Simulation summary

compound	space group	system	method	V/N [Å³ per atom]	experimental value
SnHfSSe3	Pm	-	PBE+D3(BJ)	24.6	-
ZrNbRu2Si2	Pm	-	PET-OMAD-S (machine-learned potential)	15.0	-
open-framework Si (Si24)	Cmcm	-	LDA	21.1	Si (Fd-3m): volume 20.02 Å³/atom (298 K, diffraction)
Na4Au3	Cmmm	-	PBEsol	20.1	-
Sc3In2AlN6	C2/m	-1.5% biaxial strain in the (001) plane	PBE	11.3	-
SnSi5Ge6	Pmm2	-	GFN1-xTB (tight binding)	23.8	-
zinc-blende ZnSe	F-43m	-	MACE-MPA-0 (machine-learned potential)	23.7	volume 22.55 Å³/atom (diffraction)
IrAl	Pnma	-	PET-OMAD-S (machine-learned potential)	14.4	-